At the DFT (LDA) level, a sheet of HfZrS4 in C2/m (2 layers) shows a calculated smallest direct gap of 0.806 eV.
According to revPBE+D3, a 2D sheet of beta-GaS (4L) has a calculated smallest direct gap of 1.952 eV. Measurements on bulk GaS (P63/mmc) find a smallest direct gap of 2.83 eV (single crystal, 298 K, E0 reflection peak at zone centre, possibly excitonic, same for both polarizations).
According to HSE06@PBE, the (110) surface plane of B1 CsF (film thickness 8.4 Å) has a calculated smallest direct gap of 6.187 eV.
At the PBE0@PBE level, the (111) surface of Cs2SnI6 in Fm-3m (20.9 Å film) shows a calculated smallest direct gap of 1.837 eV.
At the HSE06@PBE level, a 2D sheet of AlOCl in Pmmn (1L nanosheet) shows a calculated smallest direct gap of 7.671 eV.
At the PBE+D4 level, the (11-20) surface of BAlAsBi in R3m (3.9 Å film) shows a calculated smallest direct gap of 1.259 eV.
According to HSE06@PBE, a 2D sheet of ordered In0.5Ga0.5S in R3m (2L) has a calculated smallest direct gap of 2.303 eV.
According to r²SCAN0, CoP2 in P2_1/c has a calculated smallest direct gap of 1.712 eV. Experiment gives CoP2 (P21/c) a band gap of 0.34 eV (powder, temperature dependence of resistivity).
According to r²SCAN+SOC, the (100) surface of Al3N2As in Imm2 (8.2 Å film) has a calculated smallest direct gap of 1.975 eV.
At the PBE0@PBE level, BaLaGaO4 in I4mm shows a calculated smallest direct gap of 5.819 eV.
According to DFT-PBE, the (11-20) surface plane of ordered Mg0.5Zn0.5O in R-3m (film thickness 7.5 Å) has a calculated smallest direct gap of 0.906 eV. When Mg0.5Zn0.5O (alloy, P63mc) is measured, the band gap is 4.5 eV (film).
According to PBE+D3(BJ), the (11-20) surface plane of Ga3As2Sb in P3m1 (film thickness 4.1 Å) has a calculated smallest direct gap of 1.537 eV.
At the DFT-PBEsol level, the (110) surface plane of AlAs (film thickness 16.2 Å) shows a calculated smallest direct gap of 1.503 eV. Experiment gives bulk AlAs (F-43m) a smallest direct gap of 3.13 eV (Γ point).
At the HSE06@PBE level, the (10-10) surface plane of ZnO (film thickness 14.2 Å) shows a calculated smallest direct gap of 2.430 eV. Measurements on bulk ZnO (P63mc) find a band gap of 3.4 eV.
According to DFT-HSE06, a sheet of tetradymite-type Sb2SeTe2 in R-3m (3 layers) has a calculated smallest direct gap of 0.447 eV. In experiments on bulk Sb2SeTe2 (R-3m), the band gap is 0.34 eV (296 K, optical transmission).
At the r²SCAN+D3(BJ) level, a sheet of MgCd2Cl6 in P-31m (1 layer) shows a calculated smallest direct gap of 4.949 eV.
According to DFT-HSE06, the (11-20) surface plane of ordered HgS0.5Se0.5 in P3m1 (film thickness 6.4 Å) has a calculated smallest direct gap of 2.025 eV.
According to DFT-PBEsol, the (100) surface plane of Ga3PAs2 in Imm2 (film thickness 7.9 Å) has a calculated smallest direct gap of 1.184 eV.
According to PBE0@PBE, the (10-11) surface plane of hexagonal diamond (C) (slab thickness 8.7 Å, H-passivated) has a calculated smallest direct gap of 3.801 eV. When bulk C (diamond) is measured, the smallest direct gap is 7.3 eV (E0' transition).
According to DFT-PBE, the (110) surface plane of orthorhombic tridymite (SiO2) in C222_1 (film thickness 13.2 Å) has a calculated smallest direct gap of 1.596 eV. Experimentally, bulk SiO2 (P42/mnm) has an optical gap of 8.75 eV (single crystal, 290 K, optical absorption threshold).
According to HSE06@PBE, the (001) surface plane of monoclinic ZnWO4 (film thickness 10.0 Å) has a calculated smallest direct gap of 5.292 eV.
At the DFT-HSE06 level, zircon-type HfSiO4 shows a calculated smallest direct gap of 7.571 eV.
According to rev-vdW-DF2, a 2D sheet of SnO2 in P6_3mc (2L) has a calculated smallest direct gap of 2.458 eV. Experiment gives bulk SnO2 (rutile, P42/mnm) a band gap of 3.5 eV.
At the HSE06@PBE level, the (010) surface plane of ordered Ga0.75Al0.25As in Cm (film thickness 10.2 Å) shows a calculated smallest direct gap of 1.885 eV. In experiments on Ga0.75Al0.25As (alloy, F-43m), the band gap is 1.81 eV (film, 300 K, direct, reflectivity).
According to PBE0@PBE, a 2D sheet of InS in P6_3/mmc (2L) has a calculated smallest direct gap of 2.812 eV. Measurements on bulk InS (β, orthorhombic) find a smallest direct gap of 2.58 eV.
At the HSE06@PBE level, Zn2AsI in P3m1 shows a calculated smallest direct gap of 1.184 eV.
According to HSE06@PBE, the (010) surface of MgGeAs2 in Pna21 (12.6 Å film) has a calculated smallest direct gap of 1.992 eV.
At the DFT-PBE level, a (11-20)-oriented film of KYF4 (thickness ≈ 8 Å, indices referred to the ordered cell, Rb substituted for the outermost K) shows a calculated smallest direct gap of 6.396 eV.
According to HSE06@PBE, the (001) surface plane of Na3AsS4 in I-43m (film thickness 17.5 Å) has a calculated smallest direct gap of 2.685 eV.
At the revPBE+D3(BJ) level, a (111)-oriented film of SrF2 (roughly 10 Å in thickness, outermost F sites occupied by Cl) shows a calculated smallest direct gap of 5.574 eV.
According to HSEsol, a (110)-oriented film of GaBi (roughly 9 Å in thickness, outermost Bi sites occupied by As) has a calculated smallest direct gap of 0.463 eV.
According to PBEsol+D3(BJ), zinc-blende AlP in F-43m has a calculated smallest direct gap of 3.177 eV. Experimentally, it has a smallest direct gap of 3.6 eV (cubic, 4.2 K, at Γ point).